First-principles data

demicheleite-(Br) (bismuth sulfobromide), uniaxially strained by +3.6% along [010] | PBE+D3(BJ) | V/N 27.0 A^3/atom; vs experiment: unstrained BiSBr (Pnma): volume = 26.00 Å³/atom (diffraction)
MgCdZn2O4 (Pm, monoclinic), uniaxially strained by +2% along [001] | MACE-MPA-0 (machine-learned potential) | V/N 13.4 A^3/atom
scandium monogermanide (Cmcm, orthorhombic) | PET-OMat-S (machine-learned potential) | V/N 19.4 A^3/atom
Bi4SeTe5 (Cm, monoclinic) | rVV10 | V/N 34.7 A^3/atom
Ti3Nb3Al2C4 (P3m1, trigonal) | PET-OMAD-S (machine-learned potential) | V/N 12.8 A^3/atom
LiF2 (Cmce) | r²SCAN+rVV10 | V/N 9.3 A^3/atom
Ag2S (Cmcm) | PBEsol+U (remark: doubtful: it relaxed to a cell whose proportions differ from the given one's by over 8%) | V/N 19.4 A^3/atom; vs experiment: Ag2S (P21/c): volume = 17.97 Å³/atom (diffraction)
Y2Si3N4O3 (P-421m, tetragonal) | SevenNet-0 (machine-learned potential) | V/N 12.1 A^3/atom
KCaZrTaO6 (F-43m) | GGA-PBEsol | V/N 13.2 A^3/atom
AuSbO2 (R-3m, rhombohedral) | GGA-PBEsol | V/N 17.2 A^3/atom
SnGe7 (R3), +1.2% biaxial strain in the (0001) plane | GFN1-xTB (tight binding) | V/N 23.0 A^3/atom
CsS2O6 (Fd-3m, cubic) | r²SCAN | V/N 11.0 A^3/atom